DFT results

With an optimally tuned hybrid with spin-orbit coupling, we obtain for beta-RuP4 [P-1] (on the r2SCAN structure) a calculated band-gap energy of 1.6 eV. Experimentally, it has a band gap of 0.64 eV (h, triclinic, powder, 400 to 550 K, thermal gap, twice the resistivity activation energy, resistivity vs temperature). With r2SCANh, we obtain for SnGeS3 [P21/c] (on the r2SCAN+rVV10 structure) a calculated band-gap energy of 2.2 eV. When SnGeS3 (P21/c) is measured, the band gap is 2.23 eV. With PBEsol-1/2, we obtain for GdN [Fm-3m] (on the r2SCAN structure) a calculated band-gap energy of 1.5 eV. In experiments on GdN (Fm-3m), the band gap is 0.95 eV (film, 95 nm, optical absorption). With HSE06, we obtain for Ca₁₀Ge₁₆B₆O₅₁ [Pba2, No. 32] (on the r2SCAN structure) a calculated band-gap energy of 5.0 eV. With G0W0 from HSE06, we obtain for gamma-caesium lead triiodide (on the r2SCAN+rVV10 structure) a calculated band-gap energy of 3.1 eV. Calculations on Ba₂YGaTe₅ [Cmc2₁, No. 36] with r2SCANh yield a calculated band-gap energy of 1.2 eV. Measurements on Ba2YGaTe5 (Cmc21) find a band gap of 1.08 eV (powder, diffuse reflectance). With HSE06, we obtain for B1 lithium fluoride a calculated band-gap energy of 11.5 eV. In the lab, LiF (Fm-3m) shows a band gap of 13.7 eV (single crystal, direct). Calculations on zinc-blende beryllium telluride with MS2 yield a calculated band-gap energy of 2.3 eV. Experiment gives it a band gap of 2.7 eV (zincblende).